Compound & Symmetry & experimental value & Theory & Volume [Å³ per atom] \\
\hline
Sr$_{6}$Ag$_{2}$Ga & Fmmm & - & DFT (r2SCAN) & 37.7 \\
PaPu$_{6}$O$_{12}$ & R$\bar{3}$ & - & DFT (r2SCAN) & 15.4 \\
Na$_{2}$In$_{2}$GeSe$_{6}$ & Cc & volume 28.33 Å³/atom (293 K, diffraction) & r2SCAN+rVV10 & 28.4 \\
YMgAl & Imma & - & DFT (r2SCAN) & 22.7 \\
Pr$_{2}$Mn$_{3}$Cu$_{9}$P$_{7}$ & P$\bar{6}$ & volume 14.78 Å³/atom (173 K, diffraction) & DFT (r2SCAN) & 14.6 \\
C10H7Br3N2O & P-1 & volume 12.64 Å³/atom (93 K, diffraction) & r2SCAN+rVV10 & 12.2 \\
CsCe(CO3)2 & C2/c & - & r2SCAN+U & 15.6 \\
Ba(AsF6)(BF4) & Pnma & - & DFT (r2SCAN) & 15.3 \\
C$_{9}$H$_{12}$Cl$_{2}$NO$_{4}$P & P$\bar{1}$ & - & r2SCAN+rVV10 & 10.3 \\
MgIn6Sn2 & P-3m1 & - & DFT (r2SCAN) & 26.4 \\
Sn2Se3S & Pmn21 & - & r2SCAN+rVV10 & 25.6 \\
GaMoO$_{4}$F & P4/nmm & - & DFT (r2SCAN) & 13.0 \\